Simulation summary

PBE run on MgMnCl4, freestanding sheet finished: ΔH_f = -1.51 eV per atom
HSE06@PBE run on Si2GeN4 (P2_1/m), [100] axis strained uniaxially by -1% finished: calculated bandgap energy = 5.37 eV
PBE run on Ag2Cu3Al3 (P-6m2) finished: electronic DOS in a window of about ±0.2 eV centered on the Fermi energy = 0.259 states/eV per atom
PBEsol run on NbWTe4, freestanding sheet, uniaxially strained by +2% along a shortest lattice vector finished: WF = 5.05 eV
PBEsol run on Y3ScSi6N8O6 (Cm), [100] axis strained uniaxially by +1% finished: lattice constant a = 10.73 Å, lattice parameter b = 10.68 Å, length of lattice vector c = 4.833 Å, volumetric mass density = 4.125 g/cm^3, average nearest-neighbor distance = 1.785 Å, min. Y–1NN distance = 2.341 Å
PBE+D3(BJ) run on MoSeTe (P6_3mc), (0001) in-plane biaxial strain of -1% finished: out-of-plane strain normal to (0001) = 0.428 %
HSEsol run on hexagonal Gd2O3 finished: largest local spin magnetic moment μ_spin = 6.842 μ_B
vdW-DF2 run on BiCrS2Br2 (Pmm2), uniaxial strain ∥ [010]: +3.6%, transverse dimensions constant finished: electronic DOS in a window of about ±0.2 eV centered on the Fermi energy = 0.258 states/eV per atom, near-E_F spin polarization = 98.29 %, largest local spin magnetic moment μ_spin = 3.231 μ_B
MACE-MPA-0 (machine-learned potential) run on HfTi5N6 (P-1), +2.4% biaxial strain in the (100) plane finished: volume = 10.3 A^3/atom
PBEsol run on SnMgO2, freestanding sheet, biaxial in-plane strain ε = -1% finished: ionization potential (IP) = 5.21 eV
PBE run on W2Al (P42/mnm), +1% biaxial strain in the (110) plane, other dimensions held finished: electronic DOS in a window of about ±0.4 eV centered on the Fermi energy = 0.548 states/eV per atom, strain-induced change in total energy = 5.256 meV/atom, direction-averaged in-plane stress σ_ip (positive for tension) = 5.298 GPa
optB88-vdW run on Ga2AlPAs2 (I-4m2), (001) in-plane biaxial strain of +1% finished: calculated bandgap energy = 0.80 eV
PBE run on HfZrTaN3 (P3m1), 10 GPa finished: volume = 11.2 A^3/atom
PBEsol run on ordered Nb0.25Ta0.75O2 (C2/m) finished: calculated bandgap energy = 0.00 eV
optB88-vdW run on Ba4Y2ScSbSe10 (Cm) finished: harmonic mean of the directional hole effective masses = 2.200 mₑ
PBE run on HfSnSe4, freestanding sheet, uniaxially strained by +2% along a shortest lattice vector finished: electronic DOS in a window of about ±0.2 eV centered on the Fermi energy = 0.202 states/eV per atom, 2D uniaxial stress σ (positive in tension) = 0.808 N/m
PBEsol run on ordered FeAs0.5Sb0.5 (Amm2) finished: ΔH_f = -0.10 eV per atom
PBEsol run on Li2CaSiO4 (P3_121), [0001] axis strained uniaxially by +2.4% finished: volume = 10.7 A^3/atom; vs observed: unstrained Li2CaSiO4 (I-42m): volume = 10.33 Å³/atom (diffraction)
r2SCAN run on Ba2ScTaO6 (P4/mmm) (remark: doubtful) finished: harmonic mean of the directional hole effective masses = 1.579 mₑ
PBE run on PbNi3SnS2 (R-3m), (0001) in-plane biaxial strain of +1.2% finished: volume = 17.7 A^3/atom
SevenNet-l3i5 (machine-learned potential) run on Ti2NbMoN4 (P3m1), [1-100] axis strained uniaxially by +0.5% finished: volume = 10.5 A^3/atom
PBEsol run on TiPtSi2 (Pmn2_1), constrained to the HfPtSi2 lattice finished: electronic DOS in a window of about ±0.2 eV centered on the Fermi energy = 0.458 states/eV per atom
PBEsol run on NaZn2 (P6/mmm) finished: Debye temperature from elastic constants = 273.8 K
rSCAN run on NiSnBi2O8 (C2/m) (remark: doubtful: a missing or small moment may come from starting with too little spin, or none) finished: electronic DOS in a window of about ±0.4 eV centered on the Fermi energy = 0.394 states/eV per atom
HSE06@PBE run on 10H-ZnS, under biaxial strain of +1.6% in the (0001) plane, other dimensions fixed finished: calculated lowest direct band-gap energy E_dir = 3.117 eV; vs observed: unstrained ZnS (cubic, F-43m): band gap = 3.8 eV (single crystal)
LAK run on SnSb2Te4 (I-4m2) (remark: doubtful: it includes the strain energy of another functional's geometry) finished: ΔH_f = 0.04 eV per atom; vs observed: SnSb2Te4 (R-3m): formation enthalpy = -140.4 kJ/mol (298 K, EMF)
PBEsol run on YBaCuFeO5 (P4mm), (001) in-plane biaxial strain of +2.4% finished: out-of-plane strain normal to (001) = -2.349 %
PBE+D3(BJ) run on MoReS2Se2 (P-6m2) finished: lattice constant a = 3.155 Å, length of lattice vector c = 12.53 Å, volumetric mass density = 7.751 g/cm^3, average nearest-neighbor distance = 2.469 Å, min. Mo–1NN distance = 2.403 Å, longest Mo bond length in the first coordination shell = 2.403 Å
PET-OMat-S+D3(BJ) (machine-learned potential) run on Mg3As2 (Pn-3m), (001) in-plane biaxial strain of +1.6% finished: strain-induced change in total energy = 3.879 meV/atom, direction-averaged in-plane stress σ_ip (positive for tension) = 1.647 GPa
Stillinger-Weber (force field) run on Zn3SeTe2 (C222) finished: bulk modulus = 68 GPa
PBEsol run on ordered LiCl0.5Br0.5 (P3m1) finished: volumetric mass density = 2.370 g/cm^3, average nearest-neighbor distance = 2.405 Å, lattice constant a = 4.033 Å, length of lattice vector c = 6.429 Å, mean distance between the lithium site and the 4 closest atoms = 2.453 Å
PBEsol run on ZrVSe4 (Pc), -0.8% biaxial strain in the (001) plane finished: longest Zr bond length in the first coordination shell = 2.768 Å, out-of-plane strain normal to (001) = 0.780 %